Calculated properties

| compound | space group | functional | ΔEf [eV/atom] | measured |
|---|---|---|---|---|
| Cd2Nb2O7 | I-42d | r2SCAN | -2.4 | - |
| Al2CaN4Si | P21 | r2SCAN | -1.4 | - |
| LiBC (lithium borocarbide) | P-6m2 | r²SCAN+rVV10 | -0.4 | - |
| CaMgO8W2 | C2/m | HSE06 | -2.5 | - |
| Ba5Ge2N6 | C2/m | r²SCAN+rVV10 | -0.7 | - |
| BiBr2ClSSe3W2 | C2 | HSEsol | -0.8 | - |
| KBaRh3PtBi4 | P-1 | r²SCAN+rVV10 | -0.4 | - |
| Ag2CsPdRbTe3 | P21/m | r2SCAN | -0.6 | - |
| Cu4MnTh | F-43m | r2SCAN | -0.1 | - |
| Mo2O15W3 | R3c | r²SCAN+U+rVV10 | -2.0 | - |
| dhcp gold | - | r²SCAN+rVV10 | 0.0 | - |
| Ge2Rh2Sr | I4/mmm | r2SCAN | -0.8 | - |
| BaFH3Mg | Pnma | r²SCAN0 | -1.3 | - |
| CsC6 | P63/mmc | r2SCAN | -0.1 | - |
| CuNb2O6 | P21/c | HSE06 | -2.3 | - |
| ZrAs | R3m | PBEsol | -1.2 | - |
| Al3LaRh2 | Cmcm | r2SCAN | -0.9 | - |
| ZnMoO4 (zinc molybdate) | I-4 | r²SCAN+U | -1.8 | ZnMoO4 (P-1): formation enthalpy -1139.7 kJ/mol |
| Ag2Au10Cu21Pd3 | P4/mmm | r2SCAN | -0.1 | - |
| Ni3P2 | I4/mmm | r2SCAN | -0.5 | - |
| Al2CMgS2 | P-3m1 | r²SCAN+rVV10 | -0.7 | - |
| ZnSO4 (zinc sulphate) | Pna21 | HSE06 | -1.5 | ZnSO4 (orthorhombic, Pnma): formation enthalpy -982.8 kJ/mol (298 K) |
| C9Zr10 | C2/c | r2SCAN | -1.0 | - |
| Be3S24Zn22 | P1 | r2SCAN | -0.9 | - |
| BMg2O6Ta | Pnma | r2SCAN | -3.0 | - |
| O7PbV2 | P-31c | r2SCAN | -2.0 | - |
| Ag8IIn8S7SbTe7 | P1 | HSEsol | -0.4 | - |
| BiTeI (bismuth telluride iodide) | P3m1 | r²SCAN+D4 | -0.4 | formation enthalpy -82.58 kJ/mol (298 K, EMF data of Aliev and Babanly 2008) |
| BiNa3O4 | P2/c | r2SCAN | -1.5 | formation enthalpy -288 kcal/mol, or -1.56 eV/atom (298 K) |
| B6C15Li2N3 | P-62m | r2SCAN | -0.3 | - |
| Ge3HgIn3O14Sb | R-3m | r2SCAN | -1.6 | - |
| ZnAs2O4 (zinc metaarsenite) | P42/mbc | r²SCAN+rVV10 | -1.4 | - |